First-principles data

Crystal	Symmetry	Case	lab value	Method	Remark	Calculated band gap [eV]
VB	-	(001) film, about 9 Å thick, with Ni for the outermost V	-	PBE	-	0.0
(001)-oriented δ′-Ti2N surface	-	8.8 Å film	-	r2SCAN	-	0.0
(010)-oriented Ta2O5 surface	Cmmm	19.5 Å film	bulk Ta2O5 (phase not stated): band gap 3.9 eV	PBE0@PBE	-	3.5
beta-ZrNCl	-	sheet, 1 layer	bulk ZrNCl (R-3m): band gap 2.5 eV	LDA (VWN)	-	1.9
(110)-oriented MgWO4 surface	I41/amd	4.8 Å film	bulk MgWO4 (wolframite, P2/c): band gap 4.06 eV (direct, optical absorption)	SCAN	-	4.0
BaFe2As2	-	(101) film, about 8 Å thick	-	LDA	doubtful	0.0
HfSn2S6	R-3	sheet, 2 layers	-	r2SCAN+rVV10	-	1.3
MoSnSi	P3212	-	-	LDA	doubtful: the gap is so narrow that the bands may be crossed or inverted	0.1
TaNbP2	Cm	-	-	LDA	-	0.0
(010)-oriented AgTlSe surface	Pnma	6.9 Å film	-	PBE0@PBE	-	2.3
(11-20)-oriented CuInPI surface	R3m	6.2 Å film	-	HSE06+D4	-	1.5
(110)-oriented 3C-SiC surface	F-43m	9.2 Å film, hydrogen-capped	bulk SiC (β, sphalerite, F-43m): band gap 2.3 eV (298 K)	HSE06@PBE	-	3.0